DFT results

At the DFT (PBEsol) level, a (112̄0)-oriented surface of Co₆Cu [#166] (3.7 Å slab) shows a specific surface energy of 2.78 J m-2. According to DFT (PBE), the point defect Pd_Ni (next to 12 Ni) in Ni₇Pt [#225] (on 1 of 28 sublattice sites) has a unit-cell parameter a of 7.211 Å, an average distance from the impurity site to the 12 nearest atoms of 2.599 Å and a lattice volume change on a per-atom basis of 1.158 %. According to DFT (PBEsol), GaVC2 [P63mc] has an electron effective mass of 0.82 m0. At the r2SCAN meta-GGA level, a (010)-oriented surface of HfWO₄ [#65] (13.9 Å slab) shows a specific surface energy of 0.97 J m-2. According to DFT (PBE), a (100)-oriented surface of ε-Au₃In (9.4 Å slab) has a WF of 4.80 eV. At the SevenNet-l3i5 (machine-learned potential) level, Ir₂GeSi [#4] (remark: without LO-TO splitting) shows a maximum zone-center phonon frequency (no LO-TO splitting) of 464 cm-1. According to PBE+D3, the point defect N_C in silicon carbide [#44] (+2.25% biaxial strain in the (110) plane, 1/16 doping) has a calculated width of the largest electronic gap close to EF of 0.966 eV and a calculated occupied-unoccupied gap of 0.000 eV. Experimentally, undoped SiC (phase not stated) has a band gap of 3.0 eV (298 K). According to PBE+D3(BJ), a sheet of InGaS₂ [#160] (4-layer) has an energy of cleavage of 0.31 J m-2. According to PBE+D3(BJ), a (110)-oriented surface of B1 magnesium oxide (6.0 Å slab) has an E_vac − E_CBM of 2.77 eV. Measurements on MgO (Fm-3m) find an electron affinity of 1 eV. According to vdW-DF, the (110) surface of rock-salt SrTe [Fm-3m] (4.7 Å film) has a calculated energy gap of 2.67 eV. When bulk SrTe (Fm-3m) is measured, the smallest direct gap is 3.6 eV (optical spectroscopy). According to HSE06@PBE, a (112̄0)-oriented surface of CdHgS₂ [#160] (8.3 Å slab) has a calculated energy gap of 1.99 eV. According to PET-OMat-S (machine-learned potential), TaNb2B2 [P4/mbm] has a bulk modulus of 252 GPa. At the r2SCAN meta-GGA level, the point defect Bi_S in molybdenite (molybdenum disulfide) [#194] (on 1 of 16 sublattice sites) shows a total spin moment per cell of 0.989 Bohr magnetons and a largest local spin magnetic moment μ_spin of 0.164 Bohr magnetons. At the r2SCAN meta-GGA level, a (112̄0)-oriented surface of O3-potassium chromium disulfide (5.4 Å slab) (remark: doubtful: the run may have ended in a false, metastable or unconverged electronic or spin state) shows an ionization energy of 3.55 eV. At the DFT (PBE) level, a (112̄0)-oriented surface of PtSeTe [#156] (7.8 Å slab) shows a mean nearest-neighbour distance of 2.539 Å, a slab thickness d between the centres of the outermost atoms of 6.224 Å and a smallest interatomic separation of 2.448 Å. According to DFT-LDA, the point defect O_Cl in vacancy-ordered double perovskite cesium hexachlorotitanate (on 1 of 24 sublattice sites) (remark: doubtful: the cell isn't fully relaxed) has an energy of substitution of 1.18 eV.